We ran bond-order (force field) on wurtzite cadmium telluride (space group P63mc) and found that its volume is 34 Å^3/atom. Experiment gives CdTe (F-43m) a volume of 34.01 Å³/atom (diffraction). We ran PBE on K3S2O (space group P3) (+1.6% biaxial strain in the (0001) plane) and found that its volume is 28 Å^3/atom. We ran PBE on LaPd2Ga3 (space group P6/mmm) and found that its volume is 19 Å^3/atom. Measurements on it find a volume of 18.29 Å³/atom (diffraction). When RuPdNi2Ge4 (space group Pm) is calculated with LDA, the volume is 14 Å^3/atom. We ran PBE on Co5PdGe2Si (space group Amm2) and found that its volume is 13 Å^3/atom. We ran PBEsol on BaSr3Si4N8 (space group Cm) (+1.5% biaxial strain parallel to (001)) and found that its volume is 14 Å^3/atom. We ran rev-vdW-DF2 on TaMoS3Se (space group P3m1) (+1% biaxial strain in the (0001) plane) and found that its volume is 20 Å^3/atom. When CsCl-type NiZr is calculated with LAK, the volume is 17 Å^3/atom. Experimentally, NiZr (Cmcm) has a volume of 16.65 Å³/atom (diffraction). When wurtzite CdSe (space group P63mc) is calculated with SevenNet-l3i5 (machine-learned potential), the volume is 30 Å^3/atom. In experiments on CdSe (P63mc), the volume is 28.05 Å³/atom (diffraction). When MnAlO3 (space group P-1) (+1.2% biaxial strain parallel to (001)) is calculated with PBE, the volume is 10 Å^3/atom. We ran PET-OMat-S (machine-learned potential) on FeCo2Pt (space group Pmm2) and found that its volume is 12 Å^3/atom. We ran PBEsol on Cd5S2SeTe2 (space group R3m) (-1.5% uniaxial strain along [0001]) and found that its volume is 29 Å^3/atom. We ran r2SCAN on AgGaC (space group F-43m) and found that its volume is 14 Å^3/atom. We ran PBE on beta-lutetium pyrosilicate and found that its volume is 13 Å^3/atom. Experimentally, it has a volume of 12.51 Å³/atom (293 K, diffraction). We ran EAM (force field) on L10 NiFe (uniaxial [001] strain of +2%) and found that its volume is 11 Å^3/atom. When unstrained NiFe (P4/mmm) is measured, the volume is 11.49 Å³/atom (diffraction). When MgSiN2 (space group P3m1) is calculated with LDA, the volume is 11 Å^3/atom. We ran GFN1-xTB (tight binding) on SiSn (space group Imm2) (+2.4% biaxial strain in the (001) plane) and found that its volume is 28 Å^3/atom. We ran SevenNet-l3i5 (machine-learned potential) on PdIn3 (space group I4/mmm) and found that its volume is 22 Å^3/atom. When Mn4Co4Si3Ge (space group Pm) is calculated with PBE, the volume is 12 Å^3/atom. We ran PBE on Ta2Nb5C7 (space group C2/m) and found that its volume is 11 Å^3/atom. We ran r2SCAN+D3(BJ) on Nb2WMoS8 (space group P3m1) (+3% biaxial strain parallel to (0001)) and found that its volume is 20 Å^3/atom. When NaCl-type indium antimonide is calculated with LDA, the volume is 26 Å^3/atom. Experiment gives InSb (F-43m) a volume of 33.98 Å³/atom (diffraction). We ran LDA on Nb2AlC MAX phase (under 12 GPa pressure) and found that its volume is 13 Å^3/atom. When SnTiTe4 (space group P-3m1) (under 3 GPa pressure) is calculated with r2SCAN+rVV10, the volume is 28 Å^3/atom. We ran SCAN on L11 PtCu (space group R-3m) and found that its volume is 13 Å^3/atom. When Dion–Jacobson layered perovskite CsLaNb2O7 (uniaxial [001] strain of +0.75%) is calculated with PBEsol, the volume is 15 Å^3/atom. In the lab, unstrained CsLaNb2O7 (P4/mmm) shows a volume of 15.49 Å³/atom (296 K, diffraction). When stishovite (silica) (space group P42/mnm) is calculated with PET-MAD-S 1.6 (machine-learned potential), the volume is 8 Å^3/atom. As measured, SiO2 (P42/mnm) has a volume of 7.75 Å³/atom (diffraction). When ZrW2N3 (space group P-3m1) is calculated with PET-OMAD-S (machine-learned potential), the volume is 10 Å^3/atom. We ran r2SCAN on CuAl2 (copper dialuminide) (space group I4/mmm) and found that its volume is 14 Å^3/atom. Measurements on CuAl2 (I4/mcm) find a volume of 14.96 Å³/atom (diffraction). When ZrNbSi2 (space group Pmc21) is calculated with MACE-MPA-0 (machine-learned potential), the volume is 17 Å^3/atom. We ran PBE on cubic perovskite lead hafnate (initial space group: Pm-3m) and found that its volume is 14 Å^3/atom. Experimentally, PbHfO3 (Pbam) has a volume of 14.10 Å³/atom (100 K, diffraction). When MnFe2Co9 (space group P4/mmm) is calculated with PET-OMat-S (machine-learned potential), the volume is 11 Å^3/atom.